DFT results

half-Heusler TiPdGe / PET-OMat-S (machine-learned potential) / B0 135 GPa
Heusler LuNi2Sn / PET-OMAD-S (machine-learned potential) / B0 126 GPa
ZnCSe3 (R-3c) / DFT-PBEsol / B0 54 GPa
ordered RbI0.5Br0.5 (P4/mmm, no. 123) / DFT-PBE / B0 10 GPa
SrCu2Si2 (I4/mmm) / PET-OMAD-S (machine-learned potential) / B0 86 GPa
AuCuAl2 (P2/m, no. 10) / DFT-PBE / B0 106 GPa
TaCo2Ag (P4/mmm, no. 123) / DFT-PBEsol / B0 232 GPa
B2 RhIn / DFT (LDA) / B0 188 GPa
half-Heusler ZrRuSb / DFT-PBEsol / B0 151 GPa
GaBP2 (P-4m2) / DFT (LDA) / B0 124 GPa
RuIr3 (Pm-3m, no. 221) / PET-OMAD-S (machine-learned potential) / B0 373 GPa [expt.: Ir0.75Ru0.25 (alloy, Fm-3m): bulk modulus 332 GPa (X-ray diffraction in a diamond anvil cell)]
WC-type niobium nitride (P-6m2, no. 187) / DFT-PBEsol / B0 339 GPa [expt.: NbN (hexagonal epsilon, P63/mmc): bulk modulus 373 GPa (ceramic, 300 K, ultrasonic measurements)]
TaWMo2 (Cmm2, no. 35) / DFT-r2SCAN / B0 265 GPa
ReAl2 (P63/mmc, no. 194) / DFT-PBEsol / B0 138 GPa
YLuPt2Sb2 (P-4m2, no. 115) / PET-OMAD-S (machine-learned potential) / B0 103 GPa
RhCoNiAl3 (P4mm, no. 99) / DFT-PBEsol / B0 190 GPa
tetragonal thallium indium diselenide / DFT-PBEsol / B0 30 GPa
Ag (Fm-3m), at 3 GPa / DFT-PBEsol / B0 138 GPa [expt.: Ag (Fm-3m) at ambient pressure: bulk modulus 100.7 GPa (300 K)]
zincblende zinc selenide (F-43m, no. 216) / DFT-PBEsol / B0 66 GPa [expt.: bulk modulus 62.4 GPa (zincblende)]
HfPdSi (F-43m, no. 216) / PET-OMAD-S (machine-learned potential) / B0 169 GPa
CsSnAs (P63mc, no. 186) / DFT-PBEsol / B0 27 GPa
InGa2AlP4 (I-42m, no. 121) / PET-OMAD-S (machine-learned potential) / B0 76 GPa
VMoN2 (Pmm2, no. 25) / DFT-PBEsol / B0 368 GPa
TiTaAl2 (Pmmm) / DFT-r2SCAN / B0 144 GPa
BaPbW2O8 (I-4) / DFT-PBEsol / B0 69 GPa
rocksalt lithium chloride / DFT-PBE / B0 32 GPa [expt.: bulk modulus 32.4 GPa]
niobium carbide (P63/mmc, no. 194), constrained to the NbN lattice / DFT-r2SCAN / B0 371 GPa [expt.: unstrained NbC (Fm-3m): bulk modulus 320 GPa (298 K, isothermal)]
cubic Laves phase LaNi2 / PET-OMAD-S (machine-learned potential) / B0 111 GPa
wurtzite aluminum nitride (P63mc, no. 186), +2% equibiaxial strain in (0001) / DFT-PBEsol / B0 179 GPa [expt.: unstrained AlN (P63mc): bulk modulus 201 GPa (ceramic, hot pressed, 1% porosity)]
LuTiN2 (P4/mmm, no. 123) / PET-OMAD-S (machine-learned potential) / B0 202 GPa
MgPb3S4 (Pm-3m) / PET-OMAD-S (machine-learned potential) / B0 59 GPa
Ag3Sn (Pm-3m, no. 221) / PET-OMAD-S (machine-learned potential) / B0 109 GPa